Within DFT (r2SCAN), NaMgAsO4 in Pnma is found to have a magnitude of the Mg quadrupole coupling constant of 6.75 MHz, a highest pure quadrupole resonance frequency of magnesium of 1.91 MHz, an EFG tensor eigenvalue Vzz for As of -2.63 ×10²¹ V/m², an EFG asymmetry parameter η at the As site of 0.52, a magnitude of the As quadrupole coupling constant of 19.8 MHz and a highest pure quadrupole resonance frequency of arsenic of 10.3 MHz.

Within DFT (r2SCAN), LaGa2Al2 in P4/nmm is found to have an absorption cross section per unit volume of a small sphere in water from 400 to 700 nm of 11 μm²/μm³ and an absorption cross section per unit volume of a small sphere in water from 700 to 1350 nm of 4.0 μm²/μm³.

Within DFT (r2SCAN), CaTeO4 in Pbcn is found to have a VB1–VB2 splitting of 0.00 eV.

Within r²SCAN+U, CuNiAuO4 in Imma is found to have a Ni-site μ_spin magnitude (incl. SOC) of 1.66 Bohr magnetons and a total spin magnetization with SOC of 1.96 μB per formula unit.

Cs2CoVSe4 in Fddd was studied in r²SCAN+rVV10, where its maximum spin moment within an atomic sphere equals 2.01 Bohr magnetons.

Within DFT (r2SCAN), Sr2Zn2Al in Immm is found to have a volume of 26.5 Å³ per atom.

Sr2Pd4Ga3Ge in P-4m2 was studied in DFT (r2SCAN), where its volume equals 19.9 Å³ per atom.

La3Pd2Au9 in Immm was studied in DFT (r2SCAN), where its EFG tensor eigenvalue Vzz for Pd equals 4.91 ×10²¹ V/m², its EFG asymmetry parameter η at the Pd site equals 0.89, its magnitude of the Pd quadrupole coupling constant equals 78.4 MHz and its highest pure quadrupole resonance frequency of palladium equals 21.1 MHz.

Within DFT (r2SCAN), K2Pt(CN)4Br2 in P2_1/c is found to have a shear modulus of elasticity of 8.0 GPa, an elastic modulus of 20.2 GPa, a Poisson coefficient of 0.27, a ρ of 3.32 g/cm^3, a bulk modulus of 13.4 GPa and a universal anisotropy of 1.0.

Within r²SCAN+rVV10, Sr8AuAs5 in I-4 is found to have an average net Bader charge per Sr atom of 1.38 e, an average net Bader charge per Au atom of -1.09 e and an average net Bader charge per As atom of -1.99 e.

Within DFT (r2SCAN), Cr2Mn in I4/mmm is found to have a magnetization M of 0.00 μB/atom.

MnIr5 in P2/m was studied in DFT (r2SCAN), where its density of states at the Fermi level with spin-orbit coupling equals 0.75 per eV per atom and its cohesive energy with SOC equals 6.03 eV per atom.

Within r²SCAN+rVV10, CsPa2Cl8 in P-1 is found to have a magnetization M of 0.27 μB/atom.

LaCoAl in Pbcm was studied in DFT (r2SCAN), where its minimum Co–Al interatomic distance equals 2.49 Å and its minimum La–Co interatomic distance equals 2.93 Å.

LiCd2IO6 in R-3 was studied in DFT (r2SCAN), where its band gap Eg neglecting spin-orbit coupling (r2SCAN) equals 2.26 eV.

La4PtAsS2 in P2/m was studied in r²SCAN+rVV10, where its plasma frequency ωp equals 2.19 eV, its rms Fermi velocity ⟨v_F²⟩^(1/2) equals 2.80 ×10⁵ m/s, its ρ0 × λ equals 30.5 ×10⁻¹⁶ Ω m², its smallest intraband plasma frequency equals 1.70 eV, its largest principal value of ωp equals 2.52 eV and its product of bulk resistivity and mean free path (ρ0λ) along the optimal axis equals 23.8 ×10⁻¹⁶ Ω m².

Within hybrid DFT (HSE06), AuRh5Se8 in F-43m is found to have a calculated energy band gap of 0.00 eV.

Within DFT (r2SCAN), Re2Co21B6 in Fm-3m is found to have a volume of 9.6 Å³ per atom. Experimentally, it has a volume of 10.02 Å³/atom (diffraction).

CaCr2(P2O7)2 in P1 was studied in r²SCAN+U, where its elastic constant C44 equals 48.0 GPa, its elastic constant C55 equals 58.0 GPa, its elastic constant C66 equals 72.3 GPa, its elastic constant C14 equals 9.5 GPa, its elastic constant C15 equals 9.1 GPa and its elastic constant C16 equals -5.6 GPa.

Hf4FeCo2 in R-3m was studied in DFT (r2SCAN), where its plasma frequency ωp equals 2.90 eV, its rms Fermi velocity ⟨v_F²⟩^(1/2) equals 3.14 ×10⁵ m/s, its ρ0 × λ equals 20.1 ×10⁻¹⁶ Ω m², its smallest intraband plasma frequency equals 2.81 eV, its largest principal value of ωp equals 2.95 eV and its product of bulk resistivity and mean free path (ρ0λ) along the optimal axis equals 19.7 ×10⁻¹⁶ Ω m².

Within hybrid DFT (HSE06), K5La4Si4O16F in I-4 is found to have a calculated Eg^dir of 6.92 eV and a calculated band gap with SOC of 6.88 eV.

HfZr2Ni4Bi4 in I-42m was studied in r²SCAN shifted to the HSE06 gap, where its n(0) equals 4.39, its high-frequency dielectric constant ε∞ equals 19.3, its 589 nm refractive index equals 5.46, its static electronic birefringence equals 0.042, its birefringence Δn at 589 nm equals 0.500 and its direct absorption edge (α = 1 μm⁻¹) equals 1.27 eV.

SrCo2C2 in I4/mmm was studied in DFT (r2SCAN), where its PDOS(EF) of strontium 4d orbitals per eV per atom of Sr equals 0.12, its PDOS(EF) of cobalt 3d orbitals per eV per atom of Co equals 0.29 and its PDOS(EF) of carbon 2p orbitals per eV per atom of C equals 0.17.

Within r²SCAN+rVV10, RbCd2InCl6 in C2/c is found to have an average net Bader charge per Rb atom of 0.87 e, an average net Bader charge per Cd atom of 1.20 e, an average net Bader charge per In atom of 0.80 e and an average net Bader charge per Cl atom of -0.68 e.

Hf4CoGe in P4/mcc was studied in DFT (r2SCAN), where its 5d orbital population per Hf atom (occupied states) equals 3.0, its centroid of the occupied Hf 5d PDOS (EF = 0) equals -1.73 eV, its 3d orbital population per Co atom (occupied states) equals 7.9, its centroid of the occupied Co 3d PDOS (EF = 0) equals -2.00 eV, its 4s orbital population per Ge atom (occupied states) equals 1.3 and its centroid of the occupied Ge 4s PDOS (EF = 0) equals -9.04 eV.

Within DFT (r2SCAN), YbAgF4 in I4/mcm is found to have a 2p orbital population per F atom (occupied states) of 5.6 and a F 2p-band center vs. VBM (occupied states) of -4.14 eV.

Within DFT (r2SCAN), Cs3TiOF5 in I4mm is found to have a 2p orbital population per F atom (occupied states) of 5.7 and a F 2p-band center vs. VBM (occupied states) of -2.32 eV.

Within r²SCAN+rVV10, AuSO4 in P-1 is found to have a shear modulus of elasticity of 11.5 GPa, an elastic modulus of 30.2 GPa, a Poisson coefficient of 0.31, a ρ of 5.74 g/cm^3, a bulk modulus of 21.7 GPa and a universal anisotropy of 8.3.

Within DFT (r2SCAN), Sr2Au6Ga3 in R-3c is found to have a plasma frequency ωp of 3.37 eV, an rms Fermi velocity ⟨v_F²⟩^(1/2) of 6.03 ×10⁵ m/s, a ρ0 × λ of 28.3 ×10⁻¹⁶ Ω m², a smallest intraband plasma frequency of 3.08 eV, a largest principal value of ωp of 3.51 eV and a product of bulk resistivity and mean free path (ρ0λ) along the optimal axis of 26.3 ×10⁻¹⁶ Ω m².

Within r²SCAN+U shifted to the HSE06 gap, Na3VSiO4(BO3) in P21/m is found to have a n(0) of 1.72, a high-frequency dielectric constant ε∞ of 2.96, a 589 nm refractive index of 1.76, a static electronic birefringence of 0.119, a birefringence Δn at 589 nm of 0.131 and an Abbe number of 27.

AcThTe6 in Amm2 was studied in r²SCAN+rVV10, where its lightness in the CIE L*a*b* color space equals 68, its CIE a* equals 8, its CIE 1976 b* coordinate equals 10 and its chroma in the CIE L*a*b* colour space equals 12.

Zr6CoPd2 in P-62m was studied in DFT (r2SCAN), where its average QTAIM atomic volume of Zr equals 17.6 Å3, its average QTAIM atomic volume of Co equals 19.9 Å3 and its average QTAIM atomic volume of Pd equals 25.6 Å3.